[DFT (PBE)] WMoTe4, sheet, +1.6% biaxial strain in its plane: E_strained − E_unstrained = 5.372 meV atom⁻¹, mean in-plane stress (σxx + σyy)/2 (negative in compression) = 1.549 N/m
[PBE+D3(BJ)] trigonal Ga3InS2Se2 [P3m1, no. 156], P = 4.5 GPa: calculated Eg (direct) = 1.136 eV
[MEAM (force field)] orthorhombic Mn [Fmmm, no. 69], P = 20 GPa: mean atomic volume = 11.1 Å³/atom; vs observed: Mn (I-43m) at ambient pressure: volume = 12.20 Å³/atom (diffraction)
[DFT (PBEsol)] NdCd [Pm-3m], +2% biaxial strain in the (110) plane: density = 7.516 g/cm³, average nearest-neighbor distance ⟨dNN⟩ = 3.294 Å, d_min(Cd–first shell) = 3.294 Å, maximum first-shell bond length around cadmium = 3.361 Å, relative change in the (110) interplanar spacing = -1.078 %
[DFT (PBE)] MnI2, sheet, +2% uniaxial strain along a shortest lattice vector, other dimensions held (remark: doubtful): electron band mass = 1.00 m_e
[HSE06 hybrid DFT] monoclinic BiMnSe3 [C2/m, no. 12], lattice parameters set to BiMnS3 values: total magnetic moment per atom = 0.00 μ_B/atom
[DFT (PBE)] Ti2SiO6 [C2], -1% uniaxial strain along [001] (remark: doubtful): hole effective mass mh* harmonically averaged over directions = 2.082 m_e
[DFT (PBEsol)] rutile MgF2 [P42/mnm], -1.2% biaxial strain in the (001) plane: static dielectric constant = 5.3; vs observed: unstrained MgF2 (P42/mnm): static permittivity = 5.5
[GFN1-xTB (tight binding)] rhombohedral B2NP [R3m, no. 160]: mean atomic volume = 9.0 Å³/atom
[WC] Bi7AsSe4 [P3m1] (remark: doubtful: it includes the strain energy of another functional's geometry): ΔEf = -0.17 eV per atom
[PET-OMat-S (machine-learned potential)] orthorhombic Ag2PdSn [Pmmn, no. 59]: modulus of rigidity (Hill average) = 20.85 GPa, aggregate Young's modulus Y (VRH) = 58.20 GPa
[MACE-MPA-0+D3(BJ) (machine-learned potential)] La5YO9 [P3m1], -1.2% biaxial strain in the (0001) plane: mean atomic volume = 15.6 Å³/atom
[DFT (PBE)] hexagonal MoN2Zr [P-6m2, no. 187]: ΔEf = -0.86 eV per atom
[r²SCAN+rVV10] AlSb [F-43m], -4.5% biaxial strain in the (001) plane: hole effective mass mh* harmonically averaged over directions = 0.205 m_e, E_strained − E_unstrained = 35.80 meV atom⁻¹, mean biaxial stress (tension positive) = -4.578 GPa; vs observed: unstrained AlSb (F-43m): hole mass = 0.4 m_e (mean value)
[DFT (PBEsol)] tetragonal CuH6Pb2 [I4/mmm, no. 139]: density = 8.484 g/cm³, average nearest-neighbor distance ⟨dNN⟩ = 1.985 Å, lattice parameter along the a axis = 3.762 Å, unit-cell parameter c = 13.39 Å, mean distance d_avg of the 2 nearest atoms from the Cu site = 1.571 Å
[DFT (PBEsol)] B1 MgTe: mean atomic volume = 25.8 Å³/atom; vs observed: MgTe (P63mc): volume = 33.00 Å³/atom (diffraction)